First-principles data

At the HSE06+D3 level, HfSSe5Sn2 (space group No. 156) shows a unit-cell parameter a of 3.766 Å, a c-axis length of 18.95 Å, a D_calc of 6.014 g/cm3, an average nearest-neighbor distance of 2.656 Å, a shortest Se–neighbor distance in the first coordination shell of 2.679 Å and a d_max from Se to its first coordination shell of 2.687 Å. At the DFT (r2SCAN) level, Au9Cu2Mn (space group No. 123) (under 10 GPa pressure) shows a unit-cell parameter a of 3.996 Å, a c-axis length of 11.69 Å, a D_calc of 17.40 g/cm3, an average nearest-neighbor distance of 2.780 Å, a shortest Cu–neighbor distance in the first coordination shell of 2.764 Å and a d_max from Cu to its first coordination shell of 2.826 Å. At the HSE06+D3 level, CO2 (space group P42/mnm) (remark: doubtful: two programs disagree under rVV10) shows a unit-cell parameter a of 4.344 Å. According to HSE06+D3, C8H10N14O4 (space group No. 2) (ε_biax = +1% in the (001) plane) has a unit-cell parameter a of 5.425 Å, a unit-cell edge length b of 6.927 Å, a c-axis length of 10.41 Å, a D_calc of 1.675 g/cm3, an average nearest-neighbor distance of 1.176 Å and a shortest H–neighbor distance in the first coordination shell of 1.015 Å. At the DFT (r2SCAN) level, CdPb4S4Se (space group R3m) (+1.5% uniaxial strain along [11-20]) shows a unit-cell parameter a of 4.181 Å, a c-axis length of 50.97 Å, a D_calc of 7.341 g/cm3, an average nearest-neighbor distance of 2.903 Å, a shortest Pb–neighbor distance in the first coordination shell of 2.944 Å and a d_max from Pb to its first coordination shell of 3.075 Å. At the DFT (r2SCAN) level, CIn2La6 (space group No. 225) (under 1.5 GPa pressure) shows a unit-cell parameter a of 10.22 Å, a D_calc of 6.692 g/cm3, an average nearest-neighbor distance of 2.762 Å, a shortest C–neighbor distance in the first coordination shell of 2.518 Å, a d_max from C to its first coordination shell of 2.518 Å and a relative volume change of -3.629 %. According to r²SCAN+rVV10, SSb4Se4Te (space group No. 12) has a unit-cell parameter a of 19.68 Å, a unit-cell edge length b of 4.055 Å, a c-axis length of 6.983 Å, a D_calc of 5.781 g/cm3, an average nearest-neighbor distance of 2.822 Å and a lattice angle β of the conventional cell of 97.09 degrees. According to DFT (r2SCAN), Al4Co5Ta (space group No. 123) has a unit-cell parameter a of 2.795 Å, a c-axis length of 15.04 Å, a D_calc of 8.246 g/cm3 and an average nearest-neighbor distance of 2.455 Å. According to DFT (r2SCAN), MnFe3Co (space group I4mm) has a unit-cell parameter a of 2.821 Å. At the DFT (r2SCAN) level, Cu16Rh4Ta3Ti (space group No. 215) (under 6 GPa pressure) shows a unit-cell parameter a of 6.650 Å, a D_calc of 11.40 g/cm3, an average nearest-neighbor distance of 2.472 Å, a shortest Ta–neighbor distance in the first coordination shell of 2.757 Å, a d_max from Ta to its first coordination shell of 2.869 Å and a relative volume change of -2.702 %. At the DFT (r2SCAN) level, Al3Co2Fe (space group No. 139) shows a unit-cell parameter a of 3.999 Å, a c-axis length of 16.98 Å, a D_calc of 6.229 g/cm3 and an average nearest-neighbor distance of 2.442 Å. At the DFT (PBEsol) level, Co5NiRh4 (space group No. 187) (+3% strain applied along the [11-20] axis) shows a unit-cell parameter a of 2.588 Å, a c-axis length of 20.32 Å, a D_calc of 10.58 g/cm3, an average nearest-neighbor distance of 2.475 Å, a shortest Ni–neighbor distance in the first coordination shell of 2.435 Å and a d_max from Ni to its first coordination shell of 2.665 Å. When HfSi (Pnma) is measured, a = 6.889, b = 3.772, c = 5.223 Å (diffraction, on the paper's own axes) and the density is 10.27 g/cm³ (FeB type). According to DFT (r2SCAN), FeB-type hafnium monosilicide (space group No. 62) has a unit-cell parameter a of 6.862 Å, a unit-cell edge length b of 3.770 Å, a c-axis length of 5.221 Å, a D_calc of 10.16 g/cm3, an average nearest-neighbor distance of 2.575 Å and a smallest separation between any hafnium atom and another atom of 2.700 Å. At the DFT (r2SCAN) level, LaLuO3 (space group Pnma) (-1.2% biaxial strain in the (100) plane) shows a unit-cell parameter a of 6.079 Å, a unit-cell edge length b of 8.286 Å, a c-axis length of 5.756 Å, a D_calc of 8.291 g/cm3, an average nearest-neighbor distance of 2.232 Å and a shortest O–neighbor distance in the first coordination shell of 2.200 Å. According to hybrid DFT (HSE06), Cd2Hg2STe3 (space group No. 1) (-2% strain applied along the [001] axis) has a unit-cell parameter a of 6.448 Å, a unit-cell edge length b of 6.279 Å, a c-axis length of 7.851 Å, a D_calc of 6.628 g/cm3, an average nearest-neighbor distance of 2.674 Å and a shortest Te–neighbor distance in the first coordination shell of 2.807 Å. In the lab, Ba2Bi2Zn (Ibam) shows a = 7.28, b = 14.325, c = 7.089 Å (200 K, diffraction, on the paper's own axes). According to hybrid DFT (HSE06), Ba2Bi2Zn (space group No. 72) has a unit-cell parameter a of 7.355 Å, a unit-cell edge length b of 14.46 Å, a c-axis length of 7.140 Å, a D_calc of 6.633 g/cm3, an average nearest-neighbor distance of 3.084 Å and a shortest Ba–neighbor distance in the first coordination shell of 3.415 Å.